Calculated properties

Compound; Symmetry; Case; Method; Remark; Result; experiment
AgCuSb; F-43m, #216; (001)-plane biaxial strain: -3%; PET-OMAD-S (machine-learned potential); -; volume per atom 18.6 Å³ per atom; -
Pb3CdSSe3; Cm; -; DFT (PBEsol); doubtful; CBM effective mass 0.19 mₑ; -
CdHg2S3; Cc, #9; -; HSE06 hybrid DFT; -; volume per atom 25.8 Å³ per atom; -
LaTa2Ru3; P4/mmm, #123; -; PET-OMAD-S (machine-learned potential); -; "stiffness matrix element C44 31.39 GPa; Hill-averaged Poisson ratio 0.342; v_L (polycrystal) 4.431 km/s; v_t (polycrystal) 2.173 km/s; Debye temperature derived from elastic moduli 279.8 K"; -
PbSn4Se5; R-3m, #166; -; DFT (PBEsol); -; B_0 55 GPa; -
Sc2S2Te; Immm, #71; -; HSE06 hybrid DFT; -; theoretical E_gap 1.62 eV; -
Ti2IrAl5; C222, #21; -; PET-OMat-S (machine-learned potential); -; E_f -0.48 eV per atom; -
Ba2AuP; Fm-3m, #225; -; WC; -; CBM effective mass 0.14 mₑ; -
LiScSn2O6; R3, #146; uniaxial [0001] strain of +2.4%, laterally clamped; r2SCAN meta-GGA; without LO-TO splitting; maximum zone-center phonon frequency (no LO-TO splitting) 682 cm⁻¹; -
Ti4Pt3NiGe4; R3m; -; r²SCAN+rVV10; -; volume per atom 16.7 Å³ per atom; -
Cd3Zn4Te7; R3m, #160; -; SevenNet-l3i5 (machine-learned potential); -; "shear modulus (VRH average) 15.52 GPa; Young's modulus (Voigt–Reuss–Hill average) 41.05 GPa; stiffness matrix element C11 62.95 GPa; stiffness matrix element C12 27.73 GPa; stiffness matrix element C13 23.53 GPa; stiffness matrix element C33 71.97 GPa"; -
CuSc2AsS2; I-4m2, #119; -; PET-OMAD-S (machine-learned potential); -; "stiffness matrix element C44 4.54 GPa; Hill-averaged Poisson ratio 0.442; v_L (polycrystal) 4.750 km/s; v_t (polycrystal) 1.530 km/s; Debye temperature derived from elastic moduli 183.9 K"; -
Co3NiCu8; P-3m1, #164; -; DFT-LDA; -; net spin moment 0.40 μ_B/atom; -
orthorhombic nickel germanide; Pnma, #62; -; r2SCAN meta-GGA; -; "cell parameter a 5.283 Å; cell length b 3.465 Å; lattice parameter c 5.810 Å; density ρ 8.201 g/cm^3; average nearest-neighbor distance 2.324 Å; minimum first-shell distance around Ni 2.324 Å"; a = 5.4, b = 3.45, c = 5.85 Å (powder, X-ray diffraction, on the paper's own axes)
Ga4GeSb2Te; I-42m, #121; -; DFT (PBEsol); -; "shear modulus (VRH average) 30.41 GPa; Young's modulus (Voigt–Reuss–Hill average) 76.15 GPa; stiffness matrix element C11 79.31 GPa; stiffness matrix element C12 37.38 GPa; stiffness matrix element C13 36.73 GPa; stiffness matrix element C33 80.58 GPa"; -
RbVOBrCl3; P1, #1; -; HSE06 hybrid DFT; -; E_f -1.66 eV per atom; -
MgZnS2; P3m1, #156; -; r2SCAN meta-GGA; -; "lowest ω_opt(Γ) (< 0 if imaginary) 79.55 cm⁻¹; average κ_L at 300 K 17.38 W/(m·K); lattice thermal conductivity perpendicular to the c axis at 300 K 18.54 W/(m·K); c-axis lattice thermal conductivity at 300 K 15.07 W/(m·K); Tr(κ_L)/3 at 300 K with zero isotopic mass variance 18.16 W/(m·K)"; -
TiMoGe; I4/mmm; -; HSE12+SOC; -; theoretical E_gap 0.00 eV; -
Pb2ZnI6; P-31m, #162; -; rev-vdW-DF2; -; "hole effective mass (harmonic mean over directions) 0.646 mₑ; shear modulus (VRH average) 6.03 GPa; Young's modulus (Voigt–Reuss–Hill average) 15.75 GPa; stiffness matrix element C11 30.34 GPa; stiffness matrix element C12 11.26 GPa"; -
ScCuTe2; R3m; -; MACE-MPA-0 (machine-learned potential); -; "stiffness matrix element C44 16.95 GPa; Hill-averaged Poisson ratio 0.315; v_L (polycrystal) 3.830 km/s; v_t (polycrystal) 1.991 km/s; Debye temperature derived from elastic moduli 221.4 K"; -
Ta2AgBr12; P-1, #2; -; rVV10; -; E_f -1.07 eV per atom; -
LaInO3; Imma; -; r2SCAN meta-GGA; -; volume per atom 14.2 Å³ per atom; LaInO3 (Pnma): volume = 13.97 Å³/atom (295 K, diffraction)
Mg2HfZrCu4; P4/mmm, #123; -; r2SCAN meta-GGA; -; E_f -0.16 eV per atom; -
Sn2Se3Te; P-6m2, #187; -; rVV10; without LO-TO splitting; maximum zone-center phonon frequency (no LO-TO splitting) 170 cm⁻¹; -